First-principles data

Calculations on TaAlSrBaO6 (F-43m, No. 216) with HSE yield a magnetic moment per atom of 0.00 Bohr magnetons per atom. Calculations on Cr2GeO5 (Pmmn) with r2SCAN+U (remark: the magnetic order is undecided) yield a maximum local magnetic moment of 2.48 μB, a magnetization of 0.00 T and a ferromagnetic stabilization energy relative to the lowest competing magnetic order of 0.0 meV per magnetic atom. With r²SCAN, we obtain for ScMg3N3 (R-3m, No. 166) an enthalpy of formation of -1.19 eV/atom. Calculations on Ti2BaSe5 (P21/m, No. 11) with r²SCAN yield a mean atomic volume of 25.6 Å³ per atom. Calculations on Hf2GeO2 (P63/mmc, No. 194) with r²SCAN yield a mean atomic volume of 14.6 Å³ per atom. With r²SCAN, we obtain for Sm2MgS4 (Fd-3m) a mean atomic volume of 26.0 Å³ per atom. With r²SCAN, we obtain for B-vanadium(V) oxide a B0 of 134 GPa. Experimentally, V2O5 (Pmmn) has a bulk modulus of 50 GPa. With r2SCAN+rVV10, we obtain for BiMnRhSe4 (Imma) a mean atomic volume of 24.1 Å³ per atom. With r2SCAN+rVV10, we obtain for Ca2Bi2P3O12Cl (P1, No. 1) a mass loss as O2 in the first decomposition step of 2.0 %. With HSE, we obtain for VAgK2S4 (Fddd, No. 70) a mean atomic volume of 27.1 Å³ per atom. As measured, it has a volume of 26.18 Å³/atom (diffraction). Calculations on ZrZnN2 (Pna21, No. 33) with r²SCAN yield a G of 44 GPa and a Young's modulus of 120 GPa. Calculations on Ir9Mn3B4 (P-6m2, No. 187) with r²SCAN yield a mean atomic volume of 12.5 Å³ per atom. Calculations on indium(III) telluride (P61, No. 169) with r2SCAN+rVV10 yield a magnetic moment per atom of 0.00 Bohr magnetons per atom. With r²SCAN, we obtain for Mg2BeO3 (Cmc21) a mean atomic volume of 8.4 Å³ per atom. Calculations on AlMnSi2 (Cmmm, No. 65) with r²SCAN yield a mean atomic volume of 14.7 Å³ per atom. With r²SCAN, we obtain for ReK2Cl2F4 (P21, No. 4) a calculated E_gap of 2.32 eV. Calculations on Ca2Mg3CdNiS7 (R-3m) with r²SCAN yield a spin-spiral stabilization energy relative to the most stable collinear configuration of 0.0 meV per magnetic atom, a canting angle from collinear alignment of the spin spiral's closest spins that rotate relative to each other of 0.00 deg and a magnitude of the spin-spiral wave vector q of 0 ° per nm. With HSE, we obtain for Zr3N4 (Fd-3m) a calculated E_gap of 1.59 eV. In the lab, Zr3N4 (cubic Th3P4 type, I-43d) shows a band gap of 1.6 eV (direct; spectroscopy combined with theory, soft X-ray spectroscopy). With r2SCAN+rVV10, we obtain for SnZnSiO5 (C2/c, No. 15) a mean atomic volume of 12.3 Å³ per atom. Calculations on Ba4As2Te (Cc) with r2SCAN+rVV10 yield a magnetic moment per atom of 0.00 Bohr magnetons per atom. With PBEsol+DMFT at 600 K with a fixed double counting, paramagnetic, we obtain for GaPd6V (P4/mmm, No. 123) (double counting: fixed, bands: pbesol, kelvin: 600) a paramagnetic DMFT band gap of 0.0 eV, a DMFT mass renormalization of 1.88, a DMFT electronic specific heat coefficient per formula unit of 30.0 mJ/(mol K²), a largest screened local moment along one axis from paramagnetic DMFT of 1.10 μB and a maximum root-mean-square z component of the instantaneous local moment in DMFT of 2.15 μB. Calculations on GaCdAsO (P63mc, No. 186) with r2SCAN+rVV10 yield an enthalpy of formation of -0.82 eV/atom. Calculations on B2 cesium iodide with r2SCANh yield a calculated minimum direct band gap of 5.13 eV, a calculated Eg (with SOC) of 4.80 eV, a density of 4.38 g/cm3 and a formation energy ΔEcp relative to the most competing phases of -271 meV/atom. In the lab, CsI (Pm-3m) shows a band gap of 6.1 eV (CsCl type, mostly low-temperature values), a band gap of 6.3 eV (B2 (CsCl-type)) and a density of 4.52 g/cm³ (single crystal, 293 K). Calculations on AlGa3O6 (P-1, No. 2) with r²SCAN yield a G of 88 GPa and a Young's modulus of 228 GPa. With HSE, we obtain for Sc4Ba3O9 (P-31c, No. 163) a calculated E_gap of 4.90 eV. Calculations on Cr2ThSi2C (P4/mmm, No. 123) with r²SCAN yield a mean atomic volume of 14.5 Å³ per atom. With r²SCAN, we obtain for Cr3Sr4O10 (I4/mmm, No. 139) a density of 5.50 g/cm3, a formation energy ΔEcp relative to the most competing phases of 14 meV/atom, an energy of cohesion of 5.44 eV/atom and a total density of states (TDOS) at EF of 0.29 per eV per atom. With r²SCAN, we obtain for AgMg2P2O8 (P21/c, No. 14) a mean atomic volume of 11.8 Å³ per atom. With HSE, we obtain for YAg3PdO4 (Pnma) a calculated E_gap of 2.32 eV. Calculations on TaScF8 (P21, No. 4) with r2SCAN+rVV10 yield a magnetic moment per atom of 0.00 Bohr magnetons per atom. Calculations on Bi3TeI3F4 (P3m1, No. 156) with HSE yield a calculated E_gap of 2.70 eV. With a Pourbaix diagram (r2SCAN, with tabulated energies of ions and oxides), we obtain for Fe13Si2 (P-1, No. 2) a worst-case fractional loss of atoms except O and H by dissolution or volatilisation at pH 0 for potentials from −0.2 to 0.2 V of 100 %, a Pilling–Bedworth ratio for the O-containing solids formed at the material's least stable point from −0.2 to 0.2 V at pH 0 of 0.00 and a maximum Pourbaix decomposition energy at pH 0 from −0.2 to 0.2 V of 2 eV/atom.